Computed values

Crystal  Space group  System  lab value  Theory  Remark  Result
HfAl2SrO6  R32  -  -  revPBE  -  CBM effective mass 0.64 m_e
TaTiO4  I-4m2  -2% uniaxial strain along [100]  -  revPBE  -  magnetic moment 0.13 μ_B/atom
TiMnLa2O6  Fm-3m  -  -  DFT-PBEsol  -  calculated band-gap energy 0.00 eV
SnMnCu2O4  Pmn21  -  -  PBE+U  -  maximum local spin moment 4.550 μB
Fe2Mn  C2/m  -  -  DFT-PBEsol  doubtful  electronic DOS in a window of about ±0.4 eV centered on the Fermi energy 1.165 states/eV per atom; maximum local spin moment 1.397 μB
W2GaCuO8  P2  -2% uniaxial strain along [100]  -  DFT-PBE  -  mean atomic volume 11.0 Å³ per atom
Nb2TiCN2  I4mm  -  -  PET-OMat-S (machine-learned potential)  -  mean atomic volume 10.8 Å³ per atom
SiGe  Pmma  -1.6% uniaxial strain along [001]  -  PET-MAD-S 1.6 (machine-learned potential)  -  lowest zone-centre optic mode frequency (negative when imaginary) 109.2 cm⁻¹
MoWS4  P-6m2  -  MoWS4 (alloy, P63/mmc): smallest direct gap 1.92 eV (80 K, reflectance)  GFN1-xTB (tight binding)  doubtful: it relaxed to a cell whose proportions differ from the given one's by over 8%  calculated minimum direct band gap 1.121 eV
NiCoSbI  P3m1  -  -  DFT (LDA)  -  electronic DOS in a window of about ±0.2 eV centered on the Fermi energy 0.779 states/eV per atom; ⟨vF⟩ 2.355 10⁵ m/s; spin polarization near the Fermi level -32.68 %; maximum local spin moment 1.770 μB
WNb3O8  Cmmm  -  -  optB88-vdW  -  electronic DOS in a window of about ±0.4 eV centered on the Fermi energy 0.451 states/eV per atom
GeSi2O6  C2  +2% uniaxial strain along [001]  -  GW (G0W0 from PBEsol)  -  calculated minimum direct band gap 7.853 eV